DFT results

Q: What does GW (G0W0@r2SCAN) give for AuKSe2 (space group P4/mbm)?
A: The calculated band gap is 1.81 eV.

Task: estimate the DFT-r2SCAN result for BeMgSi2C3 (space group P6_3/mmc).
Answer: density ρ 3.08 g cm⁻³, ΔE vs. competing phases 95 meV atom⁻¹ and E_coh 5.52 eV/atom

Q: What does r2SCAN+rVV10 give for Ti2O7C2 (space group P-1) (remark: without LO-TO splitting)?
A: The highest Γ-point phonon frequency is 1590 1/cm.

Q: What does DFT-r2SCAN give for silver(I,III) oxide (space group P4_2/mmc)?
A: The density ρ is 7.08 g cm⁻³, the ΔE vs. competing phases is -34 meV atom⁻¹, the E_coh is 3.01 eV/atom and the N(EF) is 0.42 per eV per atom.
Measurements on AgO (P21/c) find a density of 7.44 g/cm³ (293 K).

Task: estimate the DFT-r2SCAN result for HfZnN2 (space group P3m1).
Answer: density ρ 9.37 g cm⁻³, ΔE vs. competing phases -68 meV atom⁻¹ and E_coh 5.53 eV/atom

Q: What does r2SCAN+D4 give for SiCl2 (space group Cmcm)?
A: The formation energy from the elements is -1.15 eV/atom.

Task: estimate the DFT-r2SCAN result for TaUFrO6 (space group P2/c) (spin-paired calculation).
Answer: calculated minimum vertical gap between the valence and conduction bands 2.03 eV

Q: What does DFT-r2SCAN give for Bi2Pb5Hg (space group I4/mmm)?
A: The average volume per atom is 30.7 Å³/atom.

Q: What does isotropic Eliashberg theory in PBEsol give for Be4LaLiC4 (space group P4/mmm)?
A: The Tc (isotropic Migdal–Eliashberg) is 9.6 K.

Task: estimate the DFT-r2SCAN result for Os3CsO9 (space group P6/mmm).
Answer: net magnetization 0.00 μ_B/atom

Task: estimate the r2SCAN+rVV10 result for YIrBi (space group F-43m).
Answer: average volume per atom 24.3 Å³/atom

Q: What does DFT-HSE06 give for beryllium selenide (space group P6_3/mmc)?
A: The calculated minimum vertical gap between the valence and conduction bands is 3.27 eV.
Experimentally, BeSe (zincblende, F-43m) has a smallest direct gap of 5.5 eV (direct gap at zone centre).

Q: What does G0W0 with spin-orbit coupling give for Sr3OI3Br (space group P-1)?
A: The calculated band gap is 5.41 eV.

Task: estimate the r2SCAN+rVV10 result for 1T-titanium ditelluride.
Answer: average volume per atom 27.3 Å³/atom
As measured, it has a volume of 26.76 Å³/atom (diffraction).

Q: What does DFT-r2SCAN give for Pt4ThGe12 (space group Im-3)?
A: The formation energy from the elements is -0.39 eV/atom.

Q: What does DFT-HSE06 give for ReVO6 (space group C2)?
A: The average volume per atom is 13.3 Å³/atom.

Task: estimate the r2SCAN+rVV10 result for Al2CaP2 (space group R-3m).
Answer: electron density-of-states effective mass 1.56 mₑ, electron effective mass in the lightest direction 0.26 mₑ, heaviest principal electron mass 2.62 mₑ, vertical energy gap from the conduction band edge to the next band up 0.43 eV, hole density-of-states effective mass 0.35 mₑ and minimum eigenvalue of the hole effective-mass tensor 0.12 mₑ

Q: What does DFT-PBEsol give for Bi3Ir2NiZr3 (space group Imm2)?
A: The net magnetization is 0.00 μ_B/atom.

Task: estimate the r2SCAN+rVV10 result for LaKO2 (space group P4/nmm).
Answer: static k value 7.8

Q: What does DFT-r2SCAN give for Pt6TaSb (space group P2_1/m)?
A: The r.m.s. velocity on the Fermi surface is 3.24 10⁵ m/s.

Task: estimate the r2SCAN+rVV10 result for Ag2TeBr6 (space group R-3).
Answer: energy of exfoliation 13.3 meV/Å^2

Task: estimate the r2SCAN+rVV10 result for cubic CsHgCl3 (space group Pm-3m).
Answer: density ρ 4.96 g cm⁻³, ΔE vs. competing phases 7 meV atom⁻¹ and E_coh 2.59 eV/atom

Task: estimate the DFT-HSE06 result for CuYTe2 (space group P6_3mc).
Answer: formation energy from the elements -1.12 eV/atom

Task: estimate the DFT-PBE result for InTlPt3Se2 (space group R-3m).
Answer: net magnetization 0.00 μ_B/atom